Simulation summary

Formula & Space group & Case & expt. & Functional & Result \\
\hline
baria & F-43m & - & - & r²SCAN, averaged at 300 K & average hole effective mass 2.37 m0 \\
Ca2 Po5 Te1 & P4/mmm & - & - & r2SCAN meta-GGA & net spin moment 0.00 μ_B/atom \\
F7 H2 Rb3 Zn3 & Pmmm & - & - & r²SCAN+rVV10 & mass density 4.83 g/cm^3; decomposition energy ΔE$_{d}$ (compound minus competing phases) 72 meV atom⁻¹; cohesive energy (E$_{coh}$) 3.47 eV per atom \\
Al2 Mg1 & Fd-3m & - & - & r2SCAN meta-GGA & net spin moment 0.00 μ_B/atom \\
tungsten(VI) dioxydibromide & Cc & - & - & HSE06+D3 & calculated energy band gap 2.32 eV \\
C1 Sb2 Ti2 & I4/mmm & - & - & r²SCAN+rVV10 & spin polarization of the current (negative for minority spin) 0.0 %; √⟨v_F²⟩ 4.64 10⁵ m/s; lowest plasma frequency ω$_{p}$ along any direction 1.74 eV; electron mean free path–resistivity product λρ_0 24.5 10⁻¹⁶ Ω m²; ρ$_{0λ}$ along the optimal transport axis 19.0 10⁻¹⁶ Ω m²; ρλ along the worst axis 57.3 10⁻¹⁶ Ω m² \\
strontium thiocyanate & C2/c & - & - & r2SCAN meta-GGA & ε$_{∞}$ (r2SCAN) 3.25 \\
LuInAl2 & P4/mmm & - & - & r2SCAN meta-GGA & ΔE$_{f}$ -0.38 eV per atom \\
perovskite sodium magnesium trifluoride & Pnma & - & formation enthalpy -1716 kJ/mol (298 K) & r²SCAN+rVV10 & ΔE$_{f}$ -3.55 eV per atom \\
PdBe5 & F-43m & - & - & r2SCAN meta-GGA & spin polarization of the current (negative for minority spin) 0.0 %; lowest plasma frequency ω$_{p}$ along any direction 3.29 eV; largest principal plasma frequency 3.29 eV; electron mean free path–resistivity product λρ_0 24.2 10⁻¹⁶ Ω m²; ρ$_{0λ}$ along the optimal transport axis 24.2 10⁻¹⁶ Ω m²; ρλ along the worst axis 24.2 10⁻¹⁶ Ω m² \\
ordered InSe$_{0.5}$S$_{0.5}$ & C2 & - & - & HSE06 hybrid DFT & calculated energy band gap 0.85 eV \\
K1 Pt2 S3 & R-3m & temperature: 300 & - & Boltzmann equation in PET-MAD, on a structure that the potential relaxed and DFT didn't & direction-averaged lattice thermal conductivity at 300 K from the phonon BTE with a machine-learning interatomic potential 2.90 W/mK; MLIP-BTE lattice thermal conductivity κ$_{L}$ in the best-conducting direction at 300 K 4.05 W/mK; smallest eigenvalue of κ$_{lat}$ (ML potential, phonon BTE, T = 300 K) 0.61 W/mK; κ$_{L}$ anisotropy (max/min) at 300 K from the phonon BTE with an ML potential 6.63; isotropic average of κ$_{l}$ at 300 K in the absence of isotopic disorder (MLFF-based Boltzmann transport calculation) 2.93 W/mK; average phonon linewidth as a percentage of frequency at 300 K from a BTE calculation with a machine learning potential (MLP) 1.7 % \\
As1 I2 In3 Te2 & P3m1 & - & - & r²SCAN+rVV10, averaged at 300 K & average hole effective mass 1.90 m0 \\
barium selenite & R3m & window: 700 1400 & - & r2SCAN meta-GGA & position of the strongest Raman peak between 700 and 1400 cm⁻¹ 752 cm-1; Raman efficiency of the most intense line between 700 and 1400 cm⁻¹ 312.1 10⁻⁹ per cm and steradian; combined scattering efficiency of all Raman peaks from 700 to 1400 cm⁻¹ (longitudinal optical phonons omitted) 312.1 10⁻⁹ per cm and steradian; Raman peak area ratio A(strongest, 700–1400 cm⁻¹)/A(total above 50 cm⁻¹) for non-LO modes 34 %; highest Γ-point phonon frequency without LO–TO splitting 752 cm-1 \\
Cu1 Li3 Si1 & P-6m2 & - & - & r²SCAN+rVV10 & maximum local moment m$_{max}$ 0.05 μB; J$_{s}$ 0.05 T; magnitude of the spin polarisation of the Fermi-level density of states 39 %; energy advantage of parallel spin alignment over the best alternative arrangement 9 meV per magnetic atom \\
Ca2 Pd1 Pt2 & Immm & - & - & r2SCAN meta-GGA & mass density 9.18 g/cm^3; cohesive energy (E$_{coh}$) 4.84 eV per atom; electronic DOS g(E$_{F}$) 0.363 per eV per atom \\
F2 Pb1 Te2 Tl1 & P2$_{1}$/m & - & - & r²SCAN+rVV10 & lowest of the three principal plasma energies 0.08 eV; solar absorptance α$_{s}$ (flat surface) 38 %; plasmonic FOM (−Re ε/Im ε) at 1550 nm 4.89; R(1550 nm) 70 %; variation of reflectance R with polarisation at 1550 nm 77 points \\
Ca1 F4 O1 Ti1 & Cc & - & - & at 0 K, r²SCAN & maximum clamped Pockels coefficient r^S 29.58 pm/V; largest n³r at constant strain 161.3 pm/V; n³r^S/ε in the optimum orientation (ε ∥ applied field) 14.82 pm/V \\
SrSn5 & P6/mmm & - & - & r2SCAN meta-GGA & net spin moment 0.00 μ_B/atom \\
NaC8 & P6/mmm & - & - & r2SCAN meta-GGA & mass density 2.06 g/cm^3; decomposition energy ΔE$_{d}$ (compound minus competing phases) 4 meV atom⁻¹; cohesive energy (E$_{coh}$) 6.88 eV per atom; electronic DOS g(E$_{F}$) 0.20 per eV per atom \\
Ir1 Pa3 & I-42m & - & - & r2SCAN meta-GGA & mass density 15.96 g/cm^3; decomposition energy ΔE$_{d}$ (compound minus competing phases) 34 meV atom⁻¹; cohesive energy (E$_{coh}$) 7.01 eV per atom; electronic DOS g(E$_{F}$) 1.54 per eV per atom \\
Ac1 Br4 I2 La1 & Pm & - & - & HSE06 hybrid DFT & calculated energy band gap 4.17 eV \\
In1 Sb1 Te1 Zn1 & R3m & - & - & r²SCAN+rVV10 & lowest optical phonon frequency at Γ 36 cm-1; highest vibrational frequency 206 cm-1 \\
zirconium chloride & C2/m & - & - & r²SCAN+D4 & decomposition energy ΔE$_{d}$ (compound minus competing phases) 30 meV atom⁻¹ \\